Calculated properties

InP, (110)-oriented surface, 16.6 Å slab by PBE → calculated minimum direct band gap 1.199 eV; vs experimental value: bulk InP (F-43m): band gap = 1.35 eV (300 K)
PbSbAsO$_{6}$ (space group P312) by SevenNet-l3i5 (machine-learned potential) → atomic volume 14.3 A^3/atom
In$_{6}$Te$_{3}$Se$_{2}$S, atomically thin sheet by PBE (remark: doubtful) → conduction band minimum below the vacuum level 4.21 eV
In (space group Im$\bar{3}$m), (001)-oriented surface, 5.7 Å slab by PET-MAD-S 1.6 (machine-learned potential) → surface energy per unit area 0.47 J m⁻²; vs experimental value: In (I4/mmm): mean surface energy = 0.63 J/m² (generally measured just below the melting point)
Al$_{5}$GaN$_{5}$P (space group P3m1), Hg$_{Al}$ (site 2 of 5), 1 out of 15 by PBE → near-Fermi-level density of states (DOS, window half-width ≈ 0.4 eV) 0.029 states/eV per atom
rutile TiO2 (space group P42/mnm), (001) surface, 7.3 Å film by HSE06 → IP 6.60 eV; vs experimental value: ionisation energy = 7.36 eV (single crystal, (001) face, photoelectron spectroscopy)
BaGeF6 (space group R-3m), Al substituting for Ge, under +1.6% of biaxial strain in the (0001) plane, 1 in 4 by PBE → net spin magnetization integrated over the cell 1 μ_B, max. atomic spin moment m$_{s}$ 0.110 μ_B
PdFeMnSi (space group F$\bar{4}$3m) by MACE-MPA-0 (machine-learned potential) (remark: without LO-TO splitting) → maximum zone-center phonon frequency (no LO-TO splitting) 257 cm⁻¹
rock-salt MgS, (001)-oriented surface, 12.9 Å slab by r²SCAN → conduction band minimum below the vacuum level 2.35 eV
GaNO$_{4}$ (space group I$\bar{4}$), (100)-oriented surface, 4.5 Å slab by HSE06@PBE → calculated minimum direct band gap 5.360 eV
wurtzite GaP, (10$\bar{1}$0)-oriented surface, 6.6 Å slab by PBEsol → IP 5.30 eV; vs experimental value: GaP (F-43m): ionisation energy = 6.01 eV
Ga$_{2}$In$_{3}$Sb$_{5}$ (space group C2), (100)-oriented surface, 15.1 Å slab by PBEsol → nearest-neighbor distance averaged over all atoms 2.759 Å, slab thickness between the outermost nuclei 14.08 Å, shortest interatomic contact 2.652 Å
Ga$_{4}$InAs$_{5}$ (space group Imm2), (100)-oriented surface, 4.1 Å slab by PBE → IP 5.22 eV
ScAlO3 (space group C2/m) by PBE → length of lattice vector a 11.02 Å, unit-cell edge length b 3.015 Å, c 6.616 Å, ρ 3.761 g/cm^3, nearest-neighbor distance averaged over all atoms 1.925 Å, conventional unit-cell parameter β 105.4 °; vs experimental value: ScAlO3 (perovskite, Pnma): density = 4.28 g/cm³
Ba2ZrTiO6 (space group Fm-3m), neutral O vacancy (site 2 of 3), 30-atom cell by LDA+U (remark: doubtful) → net spin magnetization integrated over the cell 0.116 μ_B, max. atomic spin moment m$_{s}$ 0.020 μ_B
Al$_{2}$PAs (space group R3m), (11$\bar{2}$0)-oriented surface, 11.9 Å slab by PBE → surface energy per unit area 0.78 J m⁻²
NbVS$_{4}$ (space group Cmmm), (010)-oriented surface, 8.3 Å slab by PBEsol → E$_{vac}$ − E$_{F}$ 5.47 eV
BaSr3Cl8 (space group Pm-3m) by PBEsol → polycrystalline P-wave velocity 4.098 km s⁻¹, transverse elastic wave velocity in the polycrystal 2.062 km s⁻¹, Debye temperature Θ$_{D}$ from the average sound velocity 225.3 K
NiMnTe$_{2}$ (space group P$\bar{3}$m1), (10$\bar{1}$0)-oriented surface, 10.4 Å slab by PBEsol → near-Fermi-level density of states (DOS, window half-width ≈ 0.2 eV) 0.574 states/eV per atom, spin polarization near the Fermi level 12.52 %, max. atomic spin moment m$_{s}$ 3.503 μ_B
Ti2InC (space group P63/mmc), neutral C interstitial, 32-atom cell, from the pure elements by PBE (remark: doubtful: it includes the strain energy of another functional's geometry) → formation energy 2.89 eV
CoMnBa$_{2}$O$_{6}$ (space group P$\bar{3}$m1) by PBEsol → near-Fermi-level density of states (DOS, window half-width ≈ 0.4 eV) 0.365 states/eV per atom, spin polarization near the Fermi level 89.01 %, max. atomic spin moment m$_{s}$ 2.146 μ_B
alpha-PbO2-type GeO$_{2}$ (space group Pbcn), (010)-oriented surface, 13.5 Å slab by WC → conduction band minimum below the vacuum level 6.50 eV
CdPbSeTe (space group R3m) by PET-OMAD-S (machine-learned potential) → polycrystalline shear modulus in the Voigt-Reuss-Hill approximation 21.26 GPa, Hill-averaged Young's modulus 55.87 GPa, elastic tensor component C$_{11}$ 75.74 GPa, elastic tensor component C$_{12}$ 35.09 GPa, elastic tensor component C$_{13}$ 38.37 GPa, elastic tensor component C$_{33}$ 74.72 GPa
ReCrW$_{2}$O$_{12}$ (space group I4/mmm) by r²SCAN → near-Fermi-level density of states (DOS, window half-width ≈ 0.4 eV) 0.219 states/eV per atom